DFT results

At the PBEsol level, YPd5Si (space group P4/mmm) shows an electronic density of states near the Fermi level (within about 0.4 eV) of 0.175 states/eV per atom.

According to r²SCAN, substitutional aluminum on the indium site (Al_{In}) in wurtzite InAs (space group P63mc) (1/18 substitution) has a lattice parameter a of 4.292 Å, a cell length c of 7.051 Å, a mean distance between the dopant and its 4 nearest neighbours of 2.490 Å and a volumetric strain based on volume per atom of -1.247 %.

According to r2SCAN+D3(BJ), In4Pb3GeTe4 (space group Pm) has a D_calc of 6.358 g/cc, an average distance from each atom to its closest neighbor of 2.797 Å, a lattice parameter a of 7.763 Å, a b-axis length of 4.454 Å, a cell length c of 12.84 Å and a cell angle beta (conventional cell) of 101.7 deg.

At the HSE06 level, MgNiO3 (space group R-3) shows a computed widest DOS gap near the Fermi level EF of 2.988 eV and a computed energy gap between occupied and unoccupied states of 2.988 eV.

According to PBEsol, a neutral Fe vacancy in Ba2TiFeO6 (space group Fm-3m) (40-atom cell, from the pure elements) has an E_form of 6.81 eV.

According to HSE06@PBE, the BZrN2Cl (100) surface (space group I-4m2) (3.9 Å slab) has a computed direct band gap of 4.229 eV.

According to PBEsol, Sr2GeO4 (space group I4/mmm) (remark: doubtful: it relaxed to a cell whose proportions differ from the given one's by over 8%) has a harmonic mean of the directional hole effective masses of 1.288 m_e.

According to r²SCAN, I substituting for S (site 2 of 3) in Pb8S7Se (space group Cmmm) (1 in 14) (remark: doubtful) has a substitutional energy of 0.95 eV.

At the HSE12s level, substitutional cadmium on the aluminum site (Cd_{Al}) (site 3 of 3) in RuNi4Al5 (space group P4/mmm) (1/20 substitution) shows an electronic density of states near the Fermi level (within about 0.4 eV) of 0.307 states/eV per atom.

At the PBEsol level, the Ca3Mg2Al7 (100) surface (space group C2/m) (9.2 Å slab) (remark: doubtful) shows an electronic density of states near the Fermi level (within about 0.2 eV) of 0.479 states/eV per atom.

At the PBEsol level, NaAlSi (space group P4/nmm) shows a mean atomic volume of 20.6 Å³/atom. In experiments on it, the volume is 21.03 Å³/atom (diffraction).

According to HSE06, Ac2S2Te (space group P-3m1) has a formation energy from the elements of -2.32 eV/atom.

According to r²SCAN, Nb3Mo (space group Fmmm) has an electronic density of states near the Fermi level (within about 0.4 eV) of 1.055 states/eV per atom.

According to TM, a neutral vacancy on the germanium sublattice (V_{Ge}) (next to 2 Ni, 4 Pt and 2 Ru) in RuPt4NiGe4 (space group Amm2) (30-atom supercell) has an electronic density of states near the Fermi level (within about 0.4 eV) of 0.461 states/eV per atom.

At the LDA level, the Na2CrO4 (100) surface (space group I-42m) (13.8 Å slab) shows an IP of 6.96 eV.

At the PBEsol+DMFT level, manganese incorporated on the yttrium sublattice in Y2C3N6 (space group C2/m, No. 12) (25% Mn doping) shows a highest long-lived on-site d-electron moment in the paramagnetic (PM) phase of 4.048 μ_B and a max. d-shell μ_inst of 4.139 μ_B.